Within HSE06@PBE, ZnSO4 (space group Pnma) is found to have a computed E<sub>g</sub> (direct) of 5.934 eV.
Within MACE-MPA-0 (machine-learned potential), Al8P7As (space group R3m) is found to have a cell volume per atom of 21.0 A^3/atom.
MnCoNi6 (space group P4/mmm) (+3% shear strain between [100] and [001]) was studied in MEAM (force field), where its strain energy equals 3.440 meV atom⁻¹ and its tangential stress equals 3.305 GPa.
Within PW91, SnGeSi6 (space group P-42m) (+2.25% uniaxial strain along [110]) is found to have a cell volume per atom of 22.8 A^3/atom.
Within LAK, In<sub>3</sub>SbBi<sub>2</sub> (space group P3m1, #156) (remark: doubtful) is found to have an average DOS within approximately ±0.2 eV of the Fermi level of 0.013 states/eV per atom.
niobium aluminum nitride (NbAlN<sub>2</sub>) (space group P-6, #174) was studied in DFT (PBEsol), where its average DOS within approximately ±0.4 eV of the Fermi level equals 0.224 states/eV per atom.
ordered Ga<sub>0.75</sub>Al<sub>0.25</sub>Te<sub>0.125</sub>Se<sub>0.875</sub> (space group P3m1, #156) (-1% equibiaxial strain in (10-10)) was studied in PBE+D3(BJ), where its computed E<sub>g</sub> (direct) equals 0.536 eV.
ordered Zr<sub>0.5</sub>Hf<sub>0.5</sub>O<sub>2</sub> (space group I-4m2, #119) was studied in CHGNet 0.3.0 (machine-learned potential), where its cell volume per atom equals 14.5 A^3/atom.
calcium scandium niobium oxide (Ca<sub>2</sub>ScNbO<sub>6</sub>) (space group I4/m, #87) was studied in HSE06 hybrid DFT, where its computed bandgap equals 4.74 eV.
CuAuO2 (space group R-3m) (at 8 GPa) was studied in DFT (PBE) (remark: doubtful), where its shortest bond length from O to its first coordination sphere equals 2.000 Å and its largest O–ligand distance in the first coordination shell equals 2.008 Å.
Within DFT (PBE), RbOH (space group Cmcm, #63) (-2% equibiaxial strain in (001)) is found to have a cell volume per atom of 17.9 A^3/atom.
the Ca-Cd-Sn compound CaCdSn (space group P-62m, #189) ([11-20], [1-100] shear strain component = +1.12%) was studied in DFT-LDA, where its average DOS within approximately ±0.2 eV of the Fermi level equals 0.131 states/eV per atom, its strain energy equals 0.239 meV atom⁻¹ and its tangential stress equals 0.300 GPa.
2H-NbSe2 (space group P63/mmc) (+1% biaxial strain in the (0001) plane) was studied in DFT (PBEsol), where its average DOS within approximately ±0.2 eV of the Fermi level equals 0.919 states/eV per atom.
Ru4IrCu3Al6 (space group Amm2) (+1.5% biaxial strain in the (001) plane) was studied in DFT (PBEsol), where its average DOS within approximately ±0.4 eV of the Fermi level equals 0.517 states/eV per atom, its strain energy equals 6.527 meV atom⁻¹ and its average in-plane stress (tensile positive) equals 5.174 GPa.
Mg3ZnS4 (space group Pm-3m) was studied in DFT (PBEsol) (remark: doubtful: the gap is so narrow that the bands may be crossed or inverted), where its computed E<sub>g</sub> (direct) equals 0.293 eV.
zirconium platinum silicide (ZrPtSi) (space group F-43m, #216) was studied in DFT (PBE), where its computed E<sub>g</sub> (direct) equals 1.852 eV.
rock-salt YN (space group Fm-3m) was studied in r2SCAN meta-GGA, where its ρ equals 5.824 g/cc, its nearest-neighbor distance averaged over all atoms equals 2.448 Å, its a-axis length equals 4.896 Å and its average distance from the Y site to its 6 nearest neighbors equals 2.448 Å. In experiments on YN (Fm-3m), the density is 5.89 g/cm³ (X-ray density) and a = 4.894 Å (powder).
Within PET-OMAD-S (machine-learned potential), bismuth gallium sulfide (BiGaS<sub>3</sub>) (space group R3c, #161) is found to have a lowest zone-center optical phonon frequency (negative if imaginary) of 52.10 1/cm.
Within PET-OMat-S (machine-learned potential), the Sm-Y-Cd-Zn compound Sm<sub>2</sub>YCdZn<sub>4</sub> (space group R-3m, #166) (-3% axial strain in the [0001] direction) is found to have a strain energy of 5.612 meV atom⁻¹ and a σ<sub>uniaxial</sub> (tensile > 0) of -2.760 GPa.
MnP-type FeAs (-1.2% equibiaxial strain in (010)) was studied in DFT (PBE), where its a-axis length equals 5.402 Å, its b lattice parameter equals 3.313 Å, its unit-cell edge length c equals 5.972 Å, its ρ equals 8.126 g/cc, its nearest-neighbor distance averaged over all atoms equals 2.322 Å and its shortest bond length from Fe to its first coordination sphere equals 2.322 Å. When FeAs (Pnma) is measured, a = 5.44, b = 3.371, c = 6.026 Å (diffraction, on the paper's own axes). When unstrained FeAs (Pnma) is measured, the density is 7.83 g/cm³.
strontium niobium titanium oxide (Sr<sub>2</sub>NbTiO<sub>6</sub>) (space group P4/mmm, #123) (pressurized to 8 GPa) was studied in DFT (PBEsol), where its a-axis length equals 3.908 Å, its unit-cell edge length c equals 7.812 Å, its ρ equals 5.734 g/cc, its nearest-neighbor distance averaged over all atoms equals 2.092 Å, its shortest bond length from O to its first coordination sphere equals 1.933 Å and its largest O–ligand distance in the first coordination shell equals 1.973 Å.
A two-dimensional crystal of GeSb<sub>2</sub>S<sub>4</sub> was studied in DFT-LDA (remark: doubtful), where its electron affinity equals 6.19 eV.
ordered Cd<sub>0.5</sub>Hg<sub>0.5</sub>S<sub>0.5</sub>Te<sub>0.5</sub> (space group P4/mmm, #123) was studied in DFT (PBEsol), where its ΔH<sub>f</sub> equals -0.17 eV atom⁻¹.
the Ti-Ru-In compound TiRu<sub>2</sub>In (space group P4/mmm, #123) was studied in DFT (PBEsol), where its computed bandgap equals 0.00 eV.